HSE06 predicts that SrZnO₂ (space group R3̄m) (ε_biax = +2.4% in the (0001) plane, all other strains zero) has a calculated smallest direct gap of 4.326 eV, an energy relative to the unstrained cell of 6.957 meV/atom and a mean in-plane stress, positive in tension of 2.505 GPa. When SrZnO2 (Pnma) is measured, the band gap is 3.95 eV (nanostructure, optical absorption edge).
PET-OMAD-S (machine-learned potential) gives LiCuGa₂Se₄ (space group I4̄2m) a lowest optical phonon at the zone centre (negative if imaginary) of 70.25 cm⁻¹.
GW (G0W0@r2SCAN) predicts that CuHg₂ScSe₄ (space group I4̄) has a calculated smallest direct gap of 1.026 eV.
HSE06 predicts that RuCoNiAl3 (space group P4mm) has a volume of 12.1 Å³/atom.
r2SCAN gives In₂PTe (space group P4/mmm) a density of 6.319 g/cm³, a mean distance to the nearest neighbour of 2.901 Å, a mean distance from Te to its 6 nearest neighbours of 2.944 Å and a mean distance from P to its 6 nearest neighbours of 2.944 Å.
PBEsol gives NaCuHgSnSSe₃ (space group P1) a volume of 26.0 Å³/atom.
PBEsol predicts that MgCd₂PbSSe₃ (space group Pm) has a static permittivity of 12.5.
r2SCAN+SOC gives Ta₅W (space group P4/mmm) a volume of 17.6 Å³/atom.
LDA gives Cs₂BiOF₅ (space group I4mm) (remark: doubtful) a hole mass (harmonic mean over directions) of 2.318 m_e.
PBEsol gives ZrTiCu (space group Imma) a density of states within about 0.2 eV of the Fermi level of 1.541 states/eV per atom, a shear modulus (Hill average) of 39.64 GPa, a Young's modulus (Hill average) of 107.3 GPa, a Drude plasma energy (mean over directions) of 3.608 eV, a resistivity times mean free path, ρλ (mean over directions) of 8.908 10⁻¹⁶ Ω m² and a Poisson's ratio (Hill average) of 0.354.
HSE06 gives Zn₂Ge₂P₃As (space group C2) a calculated band gap of 1.86 eV.
PBEsol gives Hf3InN (space group Pm-3m) a volume of 17.3 Å³/atom.
LDA predicts that VRh (space group Pm-3m) (remark: without LO-TO splitting) has a top optical phonon of 143 cm-1.
r2SCAN+D3(BJ) gives O (space group Cmcm) (remark: doubtful) a volume of 11.6 Å³/atom.
PBEsol gives Nb₃W₂Mo (space group P2/m) (+0.75% axial strain in the [001] direction) a density of states within about 0.2 eV of the Fermi level of 0.595 states/eV per atom, an energy relative to the unstrained cell of 0.691 meV/atom and a uniaxial stress, positive in tension of 1.681 GPa.
HSE06 predicts that MgRu₂Al₃ (space group P4/mmm) has a volume of 14.7 Å³/atom.
HSE06 predicts that Cs₂PtF₄Cl₂ (space group I4/mmm) (+2% axial strain in the [001] direction) has a calculated smallest direct gap of 3.638 eV.
PBEsol gives PbMg₃SSe₃ (space group Pmm2) a mean electron mass of 0.48 m_e.
vdW-DF2 gives ZnCdO₂ (space group P4/mmm) (+3.6% axial strain in the [001] direction) a density of states within about 0.2 eV of the Fermi level of 0.095 states/eV per atom, an energy relative to the unstrained cell of 3.973 meV/atom and a uniaxial stress, positive in tension of 2.793 GPa.
r2SCAN gives WMo (space group C2/m) a density of 14.72 g/cm³, a mean distance to the nearest neighbour of 2.731 Å, a lattice constant a of 9.480 Å, a lattice constant b of 4.469 Å, a lattice constant c of 5.472 Å and a β of the conventional cell of 125.2 °.
PET-OMat-S (machine-learned potential) predicts that Y₃Si₂ (space group P4/mbm) has a lowest optical phonon at the zone centre (negative if imaginary) of 91.41 cm⁻¹.
PBEsol gives MnPtAg (space group I4mm) a net moment of 1.36 μB/atom.
vdW-DF-cx gives Mg₂SeTe (space group R3m) (ε_biax = -3.6% in the (0001) plane, all other strains zero) an energy relative to the unstrained cell of 24.67 meV/atom and a mean in-plane stress, positive in tension of -3.847 GPa.
PBEsol gives BaCaCu₂Zn₂ (space group P3̄m1) (same cell size and shape as BaCaAg₂Zn₂) a calculated band gap of 0.00 eV.